Calculated properties

LDA gives Ag2SrSnS4 (C2/m) a cell volume per atom of 20.1 Å3/atom.

SevenNet-l3i5 (machine-learned potential) gives CuIn2Al3O8 (Cm) (under biaxial strain of -1.6% in the (001) plane) a cell volume per atom of 11.2 Å3/atom.

r2SCAN predicts that Ta2Si4C5 (R-3m) (remark: doubtful: it includes the strain energy of another functional's geometry) has a formation enthalpy of -0.08 eV atom⁻¹.

PBE+D3(BJ) predicts that CdHgAsI (P3m1) has a ρ of 6.288 g/cm3, an average nearest-neighbour interatomic distance of 2.696 Å, a unit cell dimension a of 4.521 Å, a lattice constant c of 7.680 Å and a mean distance between the iodine site and the 3 closest atoms of 3.024 Å.

PBE gives MgCdSe2 (P3m1) a static relative permittivity of 9.0.

PBEsol gives sulvanite-type copper tantalum sulfide (in the unit cell of Cu3TaSe4) a bulk modulus B0 of 29 GPa.

PBEsol gives a sheet of SnO (+2% biaxial strain in its plane) an energy relative to the unstrained structure of 5.898 meV per atom and an average in-plane stress σ2D (+ tensile, − compressive) of 1.410 N/m.

PBE predicts that ScGaAl2N4 (Pm) has a formation enthalpy of -1.16 eV atom⁻¹.

LDA predicts that Mg5ZnO6 (C2/m) has a harmonic mean of the directional hole effective masses of 1.661 m_0.

PET-OMat-S (machine-learned potential) predicts that fluorite-type cobalt disilicide (under biaxial strain of +1% in the (001) plane) has a lowest zone-centre optic mode frequency (negative when imaginary) of 298.3 cm-1.

Experimentally, Si3N4 (amorphous) has an electron mass of 0.5 m_e (film, approximate value). PBEsol gives α-silicon nitride (uniaxial strain ε = +0.8% along [0001]) an electron band mass of 0.70 m_0.

PBEsol predicts that ZrGeSiO6 (P2) (remark: doubtful: it includes the strain energy of another functional's geometry) has a formation enthalpy of -2.44 eV atom⁻¹.

PBE gives In3ScN4 (P-43m) a cell volume per atom of 15.7 Å3/atom.

WC predicts that V6O7F5 (Amm2) (Amm2 order with 43% unlike pairs) (remark: doubtful: it includes the strain energy of another functional's geometry) has a total energy with respect to the Amm2 configuration with 62% unlike-atom pairs of -53.70 meV per atom.

HSE06@PBE gives CaCH2O3Cl (C2/m) (under biaxial strain of -1% in the (001) plane) a calculated VBM–CBM gap of 5.20 eV.

When Zn2SiO4 (R-3) is measured, the formation enthalpy is -1644 kJ/mol. SCAN gives zinc silicate (I-42m) (remark: doubtful: it includes the strain energy of another functional's geometry) a formation enthalpy of -2.26 eV atom⁻¹.

rev-vdW-DF2 gives Sn4SSe3 (Pm) a ρ of 5.794 g/cm3, an average nearest-neighbour interatomic distance of 2.733 Å, a b-axis lattice constant of 4.136 Å, a lattice constant c of 11.55 Å, an angle β between the conventional lattice vectors a and c of 90.10 ° and a mean distance between the tin site and the 3 closest atoms of 2.765 Å.

MACE-MPA-0 (machine-learned potential) gives EuC6 (P63/mmc) a cell volume per atom of 10.9 Å3/atom.

PBE gives a two-dimensional (2D) nanosheet of WSeTe an average nearest-neighbour interatomic distance of 2.617 Å, a geometric thickness (center to center of the outermost atoms) of 3.496 Å, a unit cell dimension a of 3.431 Å and a mean distance between the tungsten site and the 6 closest atoms of 2.644 Å.

PBEsol gives AgTlS2 (I-4m2) a near-Fermi-level density of states (DOS, window half-width ≈ 0.2 eV) of 0.698 states/eV per atom and an average vF of 4.363 10⁵ m/s.

r2SCAN predicts that BaMn2SnO6 (P4/mmm) has a near-Fermi-level density of states (DOS, window half-width ≈ 0.2 eV) of 0.211 states/eV per atom, a spin polarisation of the electronic states near the Fermi level of 91.45 % and a largest local magnetic moment (spin contribution) of 3.139 μB.

r2SCAN predicts that Sc5InN6 (C2/m) (remark: doubtful: it includes the strain energy of another functional's geometry) has a formation enthalpy of -1.81 eV atom⁻¹.

In experiments on LiCl (Fm-3m), the volume is 17.00 Å³/atom (diffraction). rev-vdW-DF2 gives B1 lithium chloride a cell volume per atom of 16.7 Å3/atom.

PBE predicts that Ca2SnTiO6 (Amm2) has a cell volume per atom of 13.0 Å3/atom.

In experiments on unstrained LiIO3 (P63), the band gap is 4.37 eV (room-temperature experimental gap). PW91 gives lithium iodate (P6_3) (under biaxial strain of +1% in the (0001) plane) a calculated VBM–CBM gap of 2.61 eV.

MACE-MPA-0 (machine-learned potential) predicts that Mg3Zn5S4Se4 (Pm) (uniaxial ε_[010] = +1.5%, ε⊥ = 0) has an energy relative to the unstrained structure of 1.438 meV per atom and a stress along the uniaxial loading direction (positive for tension) of 1.306 GPa.

PBE gives InBSb2 (R3m) (under 1 GPa) a cell volume per atom of 26.4 Å3/atom.

PBE gives Li4AgInSn2 (R-3m) (uniaxial strain ε = +1.5% along [11-20]) a cell volume per atom of 18.8 Å3/atom.

PBE gives B2 CoAl (Pm-3m) (+0.5% biaxial strain in the (001) plane) a near-Fermi-level density of states (DOS, window half-width ≈ 0.2 eV) of 0.448 states/eV per atom, an average vF of 3.100 10⁵ m/s, an energy relative to the unstrained structure of 0.557 meV per atom and an average of the two in-plane principal stresses (tension taken as positive) of 1.569 GPa.

In the lab, unstrained FeNi3 (Pm-3m) shows a volume of 11.14 Å³/atom (diffraction). PBEsol gives awaruite (FeNi3) (uniaxial strain ε = +0.5% along [001]) a cell volume per atom of 10.6 Å3/atom.

PBE predicts that FePtPdNi (Pmmm) (under biaxial strain of -1.2% in the (010) plane) has a unit cell dimension a of 3.632 Å, a b-axis lattice constant of 3.901 Å, a lattice constant c of 3.822 Å, a ρ of 12.76 g/cm3, an average nearest-neighbour interatomic distance of 2.636 Å and a min. Pd–1NN distance of 2.636 Å.

SevenNet-0 (machine-learned potential) predicts that MgHgZnTe3 (P3m1) (P3m1 chemical order, 50% hetero-pairs) has a cell volume per atom of 33.5 Å3/atom.